AlGa3O6 (R3), biaxially strained by +0.8% in the (10-10) plane
functional: PBE+D3
calculated lowest direct bandgap: 3.335 eV
experiment: Al0.5Ga1.5O3 (alloy, monoclinic beta, C2/m): band gap 5.15 eV (film, XPS energy loss onset)